Ca3Sc2Os (P4/mmm) | DFT (r2SCAN) | formation energy -0.11 eV per atom
β-MoB2 (R-3m), at 2.5 GPa | DFT (PBEsol) | lowest optical phonon at the zone centre (negative if imaginary) 196.1 cm⁻¹
Al2Pt (I4/mcm, tetragonal) | hybrid DFT (HSE06) | volume 16.1 Å³ per atom; vs experimental value: Al2Pt (Fm-3m): volume 17.20 Å³/atom (diffraction)
Ga4BSb5 (I-4m2, tetragonal) | PET-OMat-S+D3(BJ) (machine-learned potential) | volume 26.4 Å³ per atom
LaCo2Si2 (Fmmm, orthorhombic) | DFT (r2SCAN) | density of states within about 0.4 eV of the Fermi level 0.670 states/eV per atom | highest zone-centre vibration of the computed cell 384.7 cm⁻¹
Sn2SiGeSe6 (R3, rhombohedral) | vdW-DF3-opt1 | density of states within about 0.4 eV of the Fermi level 0.423 states/eV per atom | energy of mixing from SnGeSe3 and SnSiSe3 in the R-3 structure 7.842 meV/atom
HfNiBi (F-43m, cubic), -3% biaxial strain in the (110) plane | SevenNet-0 (machine-learned potential) | volume 20.0 Å³ per atom
LaZr3N4 (Pm-3m, cubic) | hybrid DFT (HSE06) (remark: doubtful: it includes the strain energy of another functional's geometry) | formation energy -1.47 eV per atom
YHfGe (P4/nmm, tetragonal) | DFT (PBEsol) | phonon-limited resistivity at 300 K 55.6 μΩ cm
ordered PtIn0.2Al0.8 (P4/mmm, tetragonal) | DFT-LDA | density of states within about 0.2 eV of the Fermi level 0.307 states/eV per atom
Ta2VGe6 (C222) | hybrid DFT (HSE06) | formation energy -0.24 eV per atom
Hf2ZrSe4Te2 (P3m1, trigonal) | r²SCAN+rVV10 | lowest optical phonon at the zone centre (negative if imaginary) 17.53 cm⁻¹
MnFeAl4 (P4/mmm) | DFT (r2SCAN) | density of states within about 0.4 eV of the Fermi level 0.283 states/eV per atom | spin polarisation near the Fermi level -42.20 % | largest spin moment on one atom 2.952 μB
CuGe2P3 (Imm2, orthorhombic) | DFT (r2SCAN) | density 4.365 g/cm³ | mean distance to the nearest neighbour 2.270 Å | lattice constant a 3.783 Å | lattice constant b 11.31 Å | lattice constant c 5.367 Å | mean distance from the P site to its 4 nearest neighbours 2.318 Å; vs experimental value: CuGe2P3 (phase not stated): density 4.318 g/cm³
CuAgSi2N2O2 (Pm) | hybrid DFT (HSE06) | calculated smallest direct gap 2.506 eV | hole mass (harmonic mean over directions) 0.642 m_e
HgHfF6 (R-3) | DD-RSH-CAM | calculated smallest direct gap 10.65 eV